Computed values

GFN1-xTB (tight binding) run on ordered In0.6Ga0.4P0.2As0.8 in R3m, rhombohedral finished: lowest Γ-point phonon frequency excluding acoustic modes (imaginary reported as negative) = 11.45 1/cm
PET-OMAD-S (machine-learned potential) run on beta-SiC finished: relative energy E_rel (reference: R3m structure) = -1.87 meV atom⁻¹
PBE run on wurtzite AlSb in P63mc, hexagonal, +0.5% biaxial strain in the (11-20) plane finished: mean atomic volume = 30 Å³ per atom [experimental value: unstrained AlSb (F-43m): volume = 28.86 Å³/atom (diffraction)]
PBEsol run on Ti4CrAlN2 in P-6m2 finished: cell length a = 2.934 Å, c lattice constant = 13.42 Å, mass per unit volume = 4.954 g/cm3, average nearest-neighbor distance ⟨d_NN⟩ = 2.234 Å, minimum distance from Cr to its nearest neighbors = 2.711 Å, maximum first-shell bond length around chromium = 2.934 Å
r2SCAN run on TiBi2PbO6 in R3, rhombohedral finished: lowest Γ-point phonon frequency excluding acoustic modes (imaginary reported as negative) = 83.07 1/cm
SevenNet-l3i5 (machine-learned potential) run on ordered Na0.5Li0.5YS2 in Cm, monoclinic finished: mean atomic volume = 22 Å³ per atom
LDA run on Ti2PbSrO6 in I-42m, tetragonal finished: computed band-gap energy = 1.8 eV [experimental value: Pb0.5Sr0.5TiO3 (alloy): optical gap = 3.55 eV (film)]
PBE run on ordered CsBr0.5I0.5 in P4/mmm, tetragonal, -1.5% biaxial strain in the (001) plane finished: ε_s = 9